1. BaMn2As2 (I4/mmm), on the r2SCAN structure: r2SCAN with independent particles and HSE06's gap, where absorption reaches 1 per μm (remark: by direct transitions alone, 0.28 eV above the indirect gap) calculated Eg (optical) 1.33 eV [measured: band gap = 0.86 eV (single crystal, infrared transmission)]
2. rutile manganous fluoride, geometry optimized at the r²SCAN+U level: r2SCAN+U with independent particles and HSE06's gap, where absorption reaches 1 per μm calculated Eg (optical) 5.65 eV [measured: band gap = 9.0 eV (rutile)]
3. rock-salt potassium bromide, geometry: r2SCAN-rVV10: r2SCAN+rVV10 with independent particles and G0W0's gap, where absorption reaches 1 per μm calculated Eg (optical) 7.56 eV [measured: band gap = 7.4 eV]
4. chalcopyrite cadmium tin diphosphide (I4̄2d), geometry: r2SCAN-rVV10: r2SCAN+rVV10 with independent particles and HSE06's gap, where absorption reaches 1 per μm calculated Eg (optical) 1.32 eV [measured: band gap = 1.17 eV (chalcopyrite, direct, lowest interband transition A)]